{"formula": "calcite-type NiCO3", "case": "+2% uniaxial strain along [11-20]", "measured": "NiCO3 (R-3c): ordered moment = 1.9 μB (for Ni, at 4.5 K, by neutron diffraction, on a powder)", "xc": "LDA+U", "maximum spin magnetic moment on a single atom [μB]": 1.715}
{"formula": "HfVSe4", "sg": "P2/m", "xc": "DFT (PBEsol)", "maximum spin magnetic moment on a single atom [μB]": 1.539}
{"formula": "Tl2MnGeTe4", "sg": "I-42m", "case": "+2.4% biaxial strain in the (001) plane, other dimensions held", "xc": "DFT (PBEsol)", "maximum spin magnetic moment on a single atom [μB]": 3.972, "strain energy Es [meV per atom]": 4.644, "average in-plane stress (tensile positive) [GPa]": 1.166}
{"formula": "VCr2AlO6", "sg": "R3", "case": "+2% biaxial strain in the (0001) plane", "xc": "r2SCAN+rVV10", "remark": "not the ground state", "maximum spin magnetic moment on a single atom [μB]": 2.503}
{"formula": "murashkoite (FeP)", "case": "-3% biaxial strain in the (010) plane", "measured": "unstrained FeP (MnP type, Pnma): ordered moment = 0.41 μB (for Fe, double helix)", "xc": "DFT (PBE)", "maximum spin magnetic moment on a single atom [μB]": 0.585, "average in-plane stress (tensile positive) [GPa]": -12.53}
{"formula": "FeGeO3", "sg": "C2/c", "case": "+3% biaxial strain in the (001) plane", "xc": "HSE03", "maximum spin magnetic moment on a single atom [μB]": 3.430}
{"formula": "Mn3Sn", "sg": "P63/mmc", "case": "+0.5% biaxial strain in the (0001) plane", "measured": "unstrained Mn3Sn (P63/mmc): ordered moment = 3 μB (for Mn, by neutron diffraction)", "xc": "DFT (PBEsol)", "maximum spin magnetic moment on a single atom [μB]": 1.663, "strain energy Es [meV per atom]": 0.650, "average in-plane stress (tensile positive) [GPa]": 1.715}
{"formula": "Rb4V2O7", "sg": "C2/m", "xc": "PBE+U", "maximum spin magnetic moment on a single atom [μB]": 0.000}